DFT results

crystal & space group & method & volume per atom [Å3/atom] & observed \\
\hline
CaMn2N2 & I-4m2 & r²SCAN & 13.1 & - \\
Au$_{5}$Y & F$\bar{4}$3m & r²SCAN & 19.4 & - \\
KTi3Cl6 & R-3, rhombohedral & r²SCAN+rVV10 & 24.4 & - \\
CaB2C4 & Amm2 & r²SCAN & 11.3 & - \\
Hf$_{4}$Nb$_{2}$O$_{13}$ & P$\bar{1}$ & GGA-PBE & 16.4 & - \\
S2O7I3Cl3 & P1 & r²SCAN+D4 & 22.8 & - \\
GeKNi$_{2}$P & Cm & r²SCAN & 20.0 & - \\
Br$_{3}$FeH$_{4}$N & P1 & r²SCAN+rVV10 & 16.1 & - \\
MnNbBr6 & P312 & r²SCAN+U+rVV10 & 29.1 & - \\
Cu$_{10}$Gd$_{2}$P$_{7}$ & R$\bar{3}$m & r²SCAN & 15.6 & - \\
BaLaMnMoO$_{6}$ & R3 & r²SCAN+U & 13.5 & - \\
ClNa & I4/mmm & r²SCAN & 33.9 & ClNa (Fm-3m): volume 22.43 Å³/atom (diffraction) \\